When Li2PbGeS4 (space group I-42m) is calculated with HSE06+D3, the lattice constant a is 6.427 Å and the lattice constant c is 7.620 Å. Experimentally, it has a = 6.522, c = 7.76 Å (tetragonal, 173 K).

When monoclinic LuCd$_4$O(BO$_3$)$_3$ (space group Cm, #8) is calculated with PBE, the lattice constant a is 8.005 Å, the lattice constant b is 15.908 Å, the lattice constant c is 3.495 Å and the cell angle β is 99.99 degrees.

We ran HSE06+D3 on monoclinic GaCl$_3$ (space group C2/m, #12) and found that its lattice constant a is 11.828 Å, its lattice constant b is 6.819 Å, its lattice constant c is 6.956 Å and its cell angle β is 125.35 degrees.

We ran LDA on orthorhombic Cs$_2$CdSn$_3$Se$_8$ (space group P2$_1$2$_1$2$_1$, #19) and found that its lattice constant a is 7.782 Å, its lattice constant b is 12.194 Å and its lattice constant c is 18.128 Å. In experiments on Cs2CdSn3Se8 (P212121), a = 7.934, b = 12.734, c = 18.539 Å (293 K, diffraction, on the paper's own axes).

We ran HSEsol on antifluorite K$_2$Se (space group Fm-3m, #225) and found that its lattice constant a is 7.606 Å. Measurements on K2Se (Fm-3m) find a = 7.68 Å (fluorite, X-ray diffraction).

We ran B3LYP on tetragonal spinel Mn$_3$O$_4$ and found that its lattice constant a is 5.789 Å and its lattice constant c is 9.639 Å. Measurements on it find a = 5.75, c = 9.42 Å (tetragonal).

When B2 IrAl (space group Pm-3m, #221) is calculated with revPBE+D3, the lattice constant a is 2.970 Å. In experiments on it, a = 2.987 Å (B2, Ir-rich, nominal 49 at.% Al, powder metallurgy alloy, XRD).

When 1T-TiS$_2$ (space group P-3m1, #164) is calculated with vdW-DF3-opt2, the lattice constant a is 3.383 Å and the lattice constant c is 5.622 Å. In experiments on it, a = 3.4, c = 5.7 Å (1T).

When hexagonal Zr$_5$Pb$_3$ (space group P6$_3$/mcm, #193) is calculated with r²SCAN0, the lattice constant a is 8.579 Å and the lattice constant c is 5.836 Å. In experiments on Zr5Pb3 (P63/mcm), a = 8.529, c = 5.852 Å (diffraction).

We ran PBE on tetragonal ZrSiS (space group P4/nmm, #129) and found that its lattice constant a is 3.551 Å and its lattice constant c is 8.153 Å. As measured, it has a = 3.544, c = 8.055 Å (tetragonal layered, powder XRD).

When α-Co$_2$SiO$_4$ is calculated with BEEF-vdW, the lattice constant a is 10.424 Å, the lattice constant b is 6.049 Å and the lattice constant c is 4.851 Å. When Co2SiO4 (Pnma) is measured, a = 10.3, b = 6.003, c = 4.782 Å (300 K, diffraction, on the paper's own axes).

When orthorhombic Ca$_{10}$Ge$_{16}$B$_6$O$_{51}$ (space group Pba2, #32) is calculated with r²SCANh, the lattice constant a is 15.085 Å, the lattice constant b is 26.324 Å and the lattice constant c is 4.709 Å.

We ran optB86b-vdW on argyrodite Ag$_8$GeS$_6$ (remark: it relaxed far from the starting structure) and found that its lattice constant a is 15.117 Å, its lattice constant b is 7.439 Å and its lattice constant c is 10.557 Å. Experiment gives it a = 15.149, b = 7.476, c = 10.589 Å (diffraction, on the paper's own axes).

We ran B3LYP on antifluorite Be$_2$B and found that its lattice constant a is 4.567 Å. Experimentally, it has a = 4.67 Å (cubic).

When orthorhombic CsCu$_2$I$_3$ (space group Cmcm, #63) is calculated with PBE (remark: it relaxed far from the starting structure), the lattice constant a is 11.584 Å, the lattice constant b is 14.664 Å and the lattice constant c is 5.470 Å. Experimentally, it has a = 10.548, b = 13.172, c = 6.097 Å (diffraction, on the paper's own axes).

When sigma-phase Ta$_2$Al is calculated with rVV10, the lattice constant a is 9.976 Å and the lattice constant c is 5.244 Å. In the lab, Ta2Al (P42/mnm) shows a = 9.828, c = 5.232 Å (Nb2Al type).

When KZn4(BO3)3 (space group P2/c) is calculated with LAK, the lattice constant a is 6.961 Å, the lattice constant b is 5.026 Å, the lattice constant c is 12.574 Å and the cell angle β is 93.22 degrees.

When full-Heusler Ni$_2$HfSn is calculated with PBE+D3, the lattice constant a is 6.219 Å. Experimentally, Ni2HfSn (Fm-3m) has a = 6.24 Å (diffraction).

When monoclinic LiBO$_2$ is calculated with r2SCAN, the lattice constant a is 5.827 Å, the lattice constant b is 4.357 Å, the lattice constant c is 6.413 Å and the cell angle β is 114.89 degrees. As measured, it has a = 5.853, b = 4.346 Å (monoclinic, infinite BO2 chains, single crystal, P2_1/c setting, single-crystal XRD, on the paper's own axes).

We ran vdW-DF-cx on tetragonal KAg$_2$SbS$_4$ (space group I-42m, #121) and found that its lattice constant a is 6.840 Å and its lattice constant c is 8.388 Å. When it is measured, a = 6.886, c = 8.438 Å (diffraction).

We ran MS2 on tolbachite (CuCl$_2$) and found that its lattice constant a is 7.043 Å, its lattice constant b is 3.296 Å, its lattice constant c is 7.043 Å and its cell angle β is 119.36 degrees. Experiment gives CuCl2 (C2/m) a = 6.897, b = 3.296, c = 6.816 Å (monoclinic layered, 293 K, x-ray powder diffraction, on the paper's own axes).

When ottemannite Sn$_2$S$_3$ (space group Pnma, #62) is calculated with rVV10, the lattice constant a is 9.025 Å, the lattice constant b is 3.856 Å and the lattice constant c is 14.077 Å. As measured, Sn2S3 (Pnma) has a = 8.864, b = 3.747, c = 14.02 Å (diffraction, on the paper's own axes).

We ran HSE06 on cubic NiS$_2$ and found that its lattice constant a is 5.743 Å. When NiS2 (Pa-3) is measured, a = 5.687 Å.

We ran r2SCAN on RhAs3 (space group Im-3) and found that its lattice constant a is 8.504 Å. Measurements on it find a = 8.453 Å (CoAs3 type (D02)).